Simulation summary

Experimentally, unstrained Al2O3 (R-3c) has a band gap of 8.8 eV. According to TPSS, theta-Al2O3 (+1.5% biaxial strain in the (001) plane) has a calculated smallest direct gap of 4.547 eV. At the r2SCAN+D3(BJ) level, Janus SnSSe (P3m1) shows an atomic volume of 24.6 Å³ per atom. At the PW91 level, CdMn2ZnTe4 (R3m) (+1.6% uniaxial strain along [11-20]) shows a calculated band gap Eg of 0.47 eV. At the PBE level, PTa (P-6m2, no. 187) shows a density of states within about 0.2 eV of the Fermi energy of 0.149 states/eV per atom. Experiment gives CdO (Fm-3m) a volume of 12.95 Å³/atom (diffraction). At the PBE+D3(BJ) level, wurtzite CdO (P63mc) shows an atomic volume of 16.4 Å³ per atom. According to PET-MAD-S 1.6 (machine-learned potential), In2LiRu (Fm-3m, no. 225) has an arithmetic mean of the Voigt and Reuss shear moduli of 38.49 GPa, an E_VRH of 102.6 GPa, a stiffness matrix element C11 of 124.9 GPa, a stiffness matrix element C12 of 91.42 GPa, a stiffness matrix element C44 of 66.51 GPa and a Poisson's ratio (Voigt–Reuss–Hill average) of 0.333. Experimentally, CuS2Sb (Pnma) has a = 6.018, b = 3.796, c = 14.495 Å (diffraction, on the paper's own axes) and a density of 4.95 g/cm³ (chalcostibite). According to PBE+D3(BJ), CuS2Sb (Pnma, no. 62) has a lattice constant a of 6.020 Å, a b-axis length of 3.768 Å, a c-axis lattice parameter of 14.21 Å, a calculated density of 5.139 g/cm³ and a mean nearest-neighbour distance of 2.331 Å. According to PBEsol, GaN6Sc5 (C2/m, no. 12) (on the lattice of Sc5InN6) has a mean nearest-neighbour distance of 2.239 Å and a ⟨d⟩ from the Ga site to its 6 NNs of 2.235 Å. At the PBEsol level, MnFeSn4 (I422) shows an atomic volume of 18.8 Å³ per atom. According to PBE+D3(BJ), NbO2 (P63/mmc) has a density of states within about 0.2 eV of the Fermi energy of 0.775 states/eV per atom. At the PET-MAD-S 1.6 (machine-learned potential) level, PbS2Zn (R-3m, no. 166) shows a ΔHf of -0.65 eV atom⁻¹. At the PBE level, GeSi (R-3m, no. 166) shows an atomic volume of 22.1 Å³ per atom. According to MACE-MPA-0 (machine-learned potential), C2TaZr (R-3m, no. 166) has an atomic volume of 12.0 Å³ per atom. As measured, PbTe (Fm-3m) at ambient pressure has a volume of 29.18 Å³/atom (diffraction). At the GFN1-xTB (tight binding) level, rock-salt PbTe (Fm-3m, no. 225) (at 0.5 GPa) shows an atomic volume of 30.1 Å³ per atom. When unstrained Fe0.75Pt0.25 (alloy, Fm-3m) is measured, the saturation moment per atom is 2.02 μB (experiment). According to LDA, L12 Fe3Pt (Pm-3m) (+2% uniaxial strain along [001]) has a total magnetic moment per atom of 1.89 μB per atom. At the PBE0 level, cubic CsPbBr3 (Pm-3m) (-0.8% uniaxial strain along [111]) shows a calculated smallest direct gap of 2.963 eV. At the PBE level, BaMgNNa2O8P (P3, no. 143) (+3.6% uniaxial strain along [11-20]) shows a me* of 0.62 mₑ. At the LDA level, CrCoAs (P4/nmm) shows a lattice constant a of 3.513 Å, a c-axis lattice parameter of 5.841 Å, a calculated density of 8.561 g/cm³, a mean nearest-neighbour distance of 2.335 Å, a shortest As–neighbor distance in the first coordination shell of 2.325 Å and a distance from arsenic to the furthest atom in its first coordination sphere of 2.523 Å. At the LDA level, Al2HfO6Sr (P-3m1, no. 164) shows a calculated smallest direct gap of 2.716 eV. According to r2SCAN, Fe5MnSe6 (P-3m1, no. 164) (remark: doubtful: it includes the strain energy of another functional's geometry) has a ΔHf of 0.06 eV atom⁻¹. Experiment gives unstrained Sb2SrZn2 (P-3m1) a = 4.503, c = 7.721 Å (polycrystal). At the r2SCAN level, Sb2SrZn2 (P-3m1, no. 164) (-3% uniaxial strain along [11-20]) shows a lattice constant a of 4.502 Å, a c-axis lattice parameter of 7.792 Å, a calculated density of 5.717 g/cm³, a mean nearest-neighbour distance of 2.804 Å, a shortest Zn–neighbor distance in the first coordination shell of 2.673 Å and a distance from zinc to the furthest atom in its first coordination sphere of 2.803 Å. At the PBE+U level, Cu5EuIn (R-3m, no. 166) shows a ΔHf of -0.14 eV atom⁻¹. At the PBEsol level, Be2Cd3S4Te (I-4m2, no. 119) shows a lowest zone-center optical phonon frequency (negative if imaginary) of 21.37 cm-1. At the PET-OMat-S (machine-learned potential) level, HfN2Nb (P4/mmm, no. 123) (-1% uniaxial strain along [100]) shows a strain energy of 0.795 meV/atom and a uniaxial stress (tension positive) of -2.346 GPa.